According to B3LYP, Zn2In2S5 (R3m) has a formation energy of -0.76 eV per atom.

According to BEEF-vdW, CaAl2Si2O7(OH)2·H2O (Cmcm) has a volume of 9.2 Å³ per atom. Experimentally, it has a volume of 8.88 Å³/atom (295 K, diffraction).

At the r²SCAN+rVV10 level, CsB3O5 (caesium triborate) (P2_12_12_1) shows a lattice constant a of 6.545 Å, a lattice constant b of 8.540 Å and a lattice constant c of 8.403 Å. Experimentally, CsB3O5 (P212121) has a = 6.18, b = 8.48, c = 9.17 Å (diffraction, on the paper's own axes).

According to BLYP, Ti3SiC2 (P63/mmc) has a volume of 12.5 Å³ per atom. In experiments on it, the volume is 11.89 Å³/atom (diffraction).

According to AM05, Cs2CdGe3Se8 (P212121) has a calculated band gap of 1.67 eV. When it is measured, the band gap is 2.49 eV (orthorhombic).

According to r2SCAN, ZrSe3 (zirconium triselenide) (P2_1/m) has a formation energy of -1.24 eV per atom.

At the MS2 level, ReB4 (rhenium tetraboride) (P6_3/mmc) shows a formation energy of -0.08 eV per atom.

At the BLYP level, orthorhombic elemental iodine (remark: it relaxed far from the starting structure) shows a volume of 105.5 Å³ per atom. As measured, it has a volume of 42.63 Å³/atom (diffraction).

At the HSEsol level, chromium aluminium carbide MAX phase (P6_3/mmc) shows a volume of 11.2 Å³ per atom.

At the revTPSS level, beta-Ti3Au shows a lattice constant a of 5.056 Å. Measurements on it find a = 5.094 Å (A15).

According to PBE, NbF5 (niobium(V) fluoride) (C2/m) (remark: it relaxed far from the starting structure) has a lattice constant a of 10.482 Å, a lattice constant b of 15.289 Å, a lattice constant c of 5.955 Å and a cell angle β of 90.67 degrees. Measurements on it find a = 9.627, b = 14.456, c = 5.128 Å (293 K, powder XRD, on the paper's own axes).

According to revPBE, InBr3 (indium tribromide) (C2/m) (remark: it relaxed far from the starting structure) has a lattice constant a of 7.060 Å, a lattice constant b of 12.228 Å, a lattice constant c of 8.946 Å and a cell angle β of 103.51 degrees. In experiments on it, a = 6.646, b = 11.641, c = 6.633 Å (diffraction, on the paper's own axes).

At the LDA level, 1T-CrTe2 (P-3m1) shows a net magnetic moment of 0.78 μB per atom. In experiments on it, the saturation moment per atom is 0.7 μB (magnetisation).

According to HISS, Pb3Bi(PO4)3 (Cc) (on the r2SCAN structure) has a calculated band gap of 5.69 eV.

According to r²SCAN+rVV10, Heusler Pd2ZrSn has a volume of 17.7 Å³ per atom.

According to PBE0, Ag8GeS6 (Pna2_1) (structure from r2SCAN relaxation) has a calculated band gap of 2.20 eV. Experimentally, it has a band gap of 1.4 eV (single crystal).

At the PBEsol level, B1 lithium chloride shows a bulk modulus of 35 GPa. In the lab, LiCl (Fm-3m) shows a bulk modulus of 29.8 GPa.

At the PET-MAD, Reuss's bound at 300 K, on a structure that the potential relaxed and DFT didn't level, CoP3 (Im-3) shows a bulk modulus of 127 GPa. Measurements on it find a bulk modulus of 152 GPa (skutterudite).

According to G0W0@HSE06, CsErZnSe3 (Cmcm) (based on the r²SCAN-rVV10 crystal structure) (remark: 4f levels left out) has a calculated band gap of 4.02 eV. Measurements on CsErZnSe3 (Cmcm) find an optical gap of 2.56 eV (for the face normal to the 10.9 Å axis, at an unstated temperature, by optical absorption, on a single crystal).

According to PBEsol, rhombohedral nickel subsulphide has a spin moment of Ni of 0.00 μB.

According to r2SCAN, PbBiO2Cl (Cmcm) has a formation energy of -1.43 eV per atom.

At the PBE+D3 level, ZrW2O8 (zirconium tungstate) (P2_13) (remark: D3 may have made this false) shows a bulk modulus of 90 GPa. As measured, ZrW2O8 (P213) has a bulk modulus of 72.5 GPa (cubic).

At the vdW-DF-cx level, rocksalt chromium(III) nitride (Fm-3m) (remark: the same as without the splitting, since it is a metal in vdW-DF-cx) shows a highest phonon at Γ with LO-TO splitting of 552 cm⁻¹.

At the revPBE level, seligmannite PbCuAsS3 (remark: of the electrons alone, at long wavelengths) shows a refractive index of 2.90 and a birefringence of 0.112.